Computed values

[DFT (r2SCAN)] Sc2ZrN3 (P-3m1): phonon resistivity ρph perpendicular to c at T = 300 K = 15.27 μΩ·cm, c-axis ρe-ph at 300 K = 31.10 μΩ·cm, electron-phonon coupling parameter = 0.396, mean free path of electrons at 300 K = 9.544 nm
[PET-OMAD-S (machine-learned potential)] tetragonal AgCuHgSnSe4 (I-4, no. 82) (remark: without LO-TO splitting): highest-frequency Γ mode without LO–TO splitting = 217 cm^-1
[DFT (PBEsol)] rhombohedral gold gallium antimonide Au2GaSb (R-3m, no. 166): incompressibility = 98 GPa
[DFT (PBEsol)] orthorhombic Co2RhNi3Mg6 intermetallic (Immm, no. 71), (001)-plane biaxial strain: +1%: volume = 13.8 Å^3/atom
[hybrid DFT (HSE06)] orthorhombic Ta2AlSn3 intermetallic (Fmm2, no. 42): isotropic aggregate VS = 2.439 km s⁻¹, ΘD (elastic) = 288.4 K
[DFT (r2SCAN)] MgPb3Sn2Te6 (C2/m) (remark: doubtful): electron effective mass m* = 0.21 mₑ
[DFT (PBEsol)] trigonal calcium aluminum carbide CaAl2C2 (P-3m1, no. 164): incompressibility = 131 GPa
[DFT (r2SCAN)] hexagonal Ta2Nb3C2N3 (P-6m2, no. 187), in the Ta2Mo3C2N3 lattice: intrinsic resistivity at 300 K = 28.6 μΩ·cm
[DFT (PBEsol)] hexagonal Ta4Nb3 intermetallic (P6/mmm, no. 191): frequency of the lowest Γ-point optical mode (negative values denote imaginary frequencies) = 74.36 cm^-1
[DFT (r2SCAN)] CuPt-type In0.5Al0.5P, at a pressure of 2 GPa: theoretical energy gap = 1.63 eV [measured: In0.5Al0.5P (zincblende random alloy, F-43m): smallest direct gap 2.6 eV (film, low-temperature optical absorption)]
[rVV10] trigonal Hf3PtS3Se5 (P3m1, no. 156), (0001)-plane biaxial strain: -1% (remark: without LO-TO splitting): highest-frequency Γ mode without LO–TO splitting = 309 cm^-1
[DD-r2SCANH] trigonal yttrium silver telluride YAgTe2 (P-3m1, no. 164): theoretical Eg (direct) = 1.915 eV